Simulation summary

We ran r2SCAN+U on MgTi<sub>2</sub>O<sub>2</sub>(PO<sub>4</sub>)<sub>2</sub> [P2<sub>1</sub>/c, #14] and found that its crystal density is 3.27 g/cm^3 and its decomposition energy (negative if stable) is -9 meV atom⁻¹. When NdBiTe [P4/nmm, #129] is calculated with DFT (r2SCAN) (remark: 4f moments left out), the magnetic moment per atom is 0.0 μB per atom. When Li2TiO3 (C2/c) is measured, the thermal conductivity is 3 W/(m K) (polycrystal, 300 K, laser flash diffusivity and heat capacity). When β-lithium metatitanate is calculated with DFT (r2SCAN), the lattice thermal conductivity along the a axis at 300 K from the Boltzmann transport equation with r2SCAN is 3.11 W/m·K, the lattice contribution to the thermal conductivity along b at 300 K (Boltzmann transport, r2SCAN meta-GGA) is 3.48 W/m·K, the lattice thermal conductivity κ<sub>L</sub> in the c direction at 300 K from the phonon BTE with the r2SCAN functional is 2.30 W/m·K, the phonon mean-free-path at a normalised accumulated thermal conductivity of 0.5 at 300 K (Peierls–Boltzmann equation, r²SCAN) is 7.5 nm, the lattice contribution to the thermal conductivity at 300 K (directional average, single isotope per element, r2SCAN + BTE) is 2.99 W/m·K and the four-phonon contribution to the total scattering rate of heat-carrying phonons at 300 K (BTE, r2SCAN) is 23.7 %. We ran r2SCAN+DMFT at 600 K with a fixed double counting, paramagnetic, with an assumed rate for phonons on ScMn6Si6 [P6/mmm] and found that its electrical resistivity at 600 K from dynamical mean-field theory is 97 μΩ·cm. When Zn<sub>3</sub>BeS<sub>4</sub> [I-42m, #121] is calculated with r2SCAN+rVV10, Reuss's bound at 300 K, the Reuss bulk modulus at 300 K from dispersion-corrected r2SCAN is 82.7 GPa. We ran DFT (r2SCAN) on Ba<sub>4</sub>MgSi<sub>2</sub>N<sub>6</sub> [Fddd, #70] and found that its bulk modulus K is 81 GPa. We ran hybrid DFT (HSE06) on CuGeAsTe [Pmn2<sub>1</sub>, #31] (temperature: 300) (remark: without scattering by electrons; metallic, and in good metals electrons carry most of the heat; the lattice part leaves out scattering by electrons, so may be too high) and found that its maximum directional lattice thermal conductivity κ<sub>lat</sub> at T = 300 K (BTE with HSE06 force constants) is 10.05 W/m·K, its mean phonon thermal conductivity κ<sub>ph</sub> at 300 K for isotopically pure material (Boltzmann transport, HSE06) is 8.67 W/m·K, its lattice contribution to the a-axis thermal conductivity at 300 K (HSE06 + BTE) is 10.05 W/m·K, its lattice thermal conductivity κ<sub>b</sub> at 300 K from HSE06 BTE calculations is 7.52 W/m·K and its lattice thermal conductivity along the c axis at 300 K (BTE, HSE06) is 7.93 W/m·K. When Hf<sub>4</sub>S [P2/c, #13] is calculated with DFT (r2SCAN), the crystal density is 11.72 g/cm^3, the decomposition energy (negative if stable) is 77 meV atom⁻¹, the atomization energy per atom is 6.31 eV/atom and the density of states at the Fermi energy is 0.52 per eV per atom. We ran Boltzmann equation in r2SCAN, with Zn's mass set to 24.3 on Zn<sub>2</sub>PN<sub>3</sub> [Cmc2<sub>1</sub>, #36] (temperature: 300, grain: 20, mass of: Zn, mass: 24.3) and found that its wave-like tunneling fraction of the lattice thermal conductivity at 300 K from the Boltzmann transport equation in r2SCAN with the mass of one element altered is 0.76 %, its four-phonon scattering fraction for heat-carrying modes at 300 K from the Boltzmann transport equation with r2SCAN and an altered atomic mass for one element is 3.4 %, its κ-weighted median phonon MFP at 300 K with mass substitution on one element (Boltzmann transport, r2SCAN meta-GGA) is 214.1 nm, its lattice thermal conductivity along the a axis at 300 K from the Boltzmann transport equation in r2SCAN with the atomic mass of one element changed is 39.30 W/m·K, its r2SCAN lattice thermal conductivity κ<sub>lat</sub> in the b direction at 300 K from the Boltzmann transport equation with one element's mass altered is 39.33 W/m·K and its κ<sub>ph</sub> ∥ c (300 K, phonon BTE, DFT-r2SCAN, modified mass for one element) is 48.17 W/m·K. When YRe<sub>2</sub>SiC [Pnma, #62] is calculated with DFT-PBEsol, the average volume per atom is 15 Å³/atom. We ran r2SCAN+rVV10 on Ho5PbTe4 [I4/m] and found that its bulk modulus K is 69 GPa. We ran G0W0@r2SCAN on CaMg<sub>2</sub>P<sub>2</sub> [P-3m1, #164] (start: r²SCAN) and found that its minimum direct gap from r²SCAN-based G₀W₀ is 3.65 eV and its lowest direct bandgap relative to the fundamental bandgap (one-shot GW from r2SCAN) is 1.03 eV. We ran AMSET without the carriers' screening of phonons (r2SCAN's bands fitted to HSE06's, with spin-orbit coupling) on CdGaSbS [R3m, #160] and found that its AMSET-calculated electron mobility μ<sub>e</sub> at 900 K is 133 cm²/Vs, its AMSET power factor at 900 K and optimal electron doping is 8.5 μW/(cm K²), its Seebeck coefficient calculated with AMSET at 900 K and an electron concentration of 10¹⁹ cm⁻³ is -213 uV/K, its maximum figure of merit zT under electron doping at 900 K using an assumed lattice thermal conductivity is 0.53, its AMSET-calculated n-type mobility at 900 K along the axis with the second-highest mobility is 116 cm²/Vs and its polar optical phonon scattering rate of electrons in the pure crystal at 900 K is 67.5 per ps. We ran Boltzmann equation in r2SCAN+U on brannerite-type magnesium metavanadate (temperature: 300) and found that its directionally averaged κ<sub>L</sub> at 300 K (BTE, r2SCAN+U) is 5.42 W/m·K, its r2SCAN+U phonon thermal conductivity at 300 K in the direction of poorest heat conduction is 3.53 W/m·K, its ratio of the largest to the smallest principal lattice thermal conductivity at 300 K in r2SCAN with a Hubbard U correction is 2.19, its mean relative phonon linewidth at 300 K (r2SCAN+U) is 3.3 % and its κ<sub>C</sub>/(κ<sub>P</sub> + κ<sub>C</sub>) at T = 300 K (r2SCAN+U phonon BTE) is 9.99 %. We ran DFT (r2SCAN) on the cubic perovskite strontium stannate(210) surface and found that its γ<sub>surf</sub> is 1.5 J/m^2. We ran r2SCAN, with HSE06's ε∞ on Li<sub>2</sub>MnSnO<sub>4</sub> [Pc, #7] and found that its highest Γ-point phonon frequency including LO–TO splitting is 725 1/cm. We ran rev-vdW-DF2 on Al<sub>2</sub>Te<sub>5</sub> [C2/m, #12] and found that its E<sub>form</sub> is -0.3 eV/atom. We ran DFT (r2SCAN) on the (113) surface of YCuSb2 [P4/nmm] and found that its workfunction is 4.1 eV. When LiO<sub>2</sub>H<sub>3</sub> [C2/m, #12] (temperature: 300) is calculated with Boltzmann equation in PET-MAD, on a structure that the potential relaxed and DFT didn't, the phonon mean free path at 50% cumulative lattice thermal conductivity at 300 K (BTE, machine-learning potential) is 9.2 nm. We ran hybrid DFT (HSE06) on ordered Mg<sub>0.5</sub>Cd<sub>0.5</sub>O [Pmc2<sub>1</sub>, #26] and found that its static dielectric constant ε<sub>0</sub> is 7. We ran DFT (r2SCAN) on Sm<sub>4</sub>N<sub>2</sub>S<sub>3</sub> [C2/m, #12] (remark: 4f moments left out) and found that its magnetic moment per atom is 0.0 μB per atom. We ran hybrid DFT (HSE06) on wurtzite-derived Zn<sub>3</sub>MoN<sub>4</sub> and found that its maximum directional lattice thermal conductivity κ<sub>lat</sub> at T = 300 K (BTE with HSE06 force constants) is 34.08 W/m·K and its HSE06 lattice thermal conductivity for 50 nm grains normalized to the bulk value at 300 K is 27.1 %. When Zr<sub>4</sub>CoGa [P4/mcc, #124] is calculated with DFT (r2SCAN), the crystal density is 7.02 g/cm^3, the decomposition energy (negative if stable) is 51 meV atom⁻¹, the atomization energy per atom is 5.37 eV/atom and the density of states at the Fermi energy is 1.02 per eV per atom. We ran DFT (r2SCAN) on the ThCu<sub>2</sub>Si<sub>2</sub>(116) surface [I4/mmm, #139] and found that its workfunction is 3.9 eV. When CaTiGeO<sub>5</sub> [C2/c, #15] is calculated with DFT (r2SCAN), the lattice thermal conductivity along the most conductive direction at 300 K (BTE, r2SCAN) is 3.00 W/m·K. As measured, Sb2AsS2 (C2/m) has a density of 5.21 g/cm³ (pääkkönenite, calculated from X-ray cell). When Sb2AsS2 [C2/m] is calculated with r2SCAN+rVV10, the crystal density is 5.18 g/cm^3, the decomposition energy (negative if stable) is -9 meV atom⁻¹ and the atomization energy per atom is 3.19 eV/atom. When hexagonal gallium(III) phosphide is calculated with G0W0@r2SCAN (with r2SCAN's spin-orbit coupling added), the theoretical min. direct gap (G0W0, incl. SOC) is 2.34 eV and the theoretical energy of the minimum direct gap above E<sub>g</sub> in G₀W₀ with SO coupling is 0.00 eV. We ran HSE06, on the structure from r2SCAN, of the electrons alone, at long wavelengths on SrBi<sub>2</sub>O<sub>6</sub> [P-31m, #162] and found that its HSE06 birefringence is 0.310 and its n<sub>HSE06</sub> is 1.960. We ran DFT (r2SCAN) on MnVS3 [R-3] and found that its modulus of elasticity in shear is 34 GPa and its Young's modulus E is 92 GPa. When Ba<sub>5</sub>Pt<sub>2</sub>Au<sub>2</sub> [Cmce, #64] is calculated with r2SCAN, with independent particles, the thin-film extinction coefficient (k) at λ = 248 nm is 1.78 and the film RI at 248 nm is 1.47. We ran HSEsol on Cu<sub>2</sub>TiSe<sub>3</sub> [C2/m, #12] and found that its average volume per atom is 19 Å³/atom. When Sr<sub>3</sub>Pd<sub>2</sub>As<sub>3</sub> [Cmcm, #63] is calculated with r2SCAN, with independent particles, the thin-film extinction coefficient (k) at λ = 248 nm is 1.53 and the film RI at 248 nm is 2.03.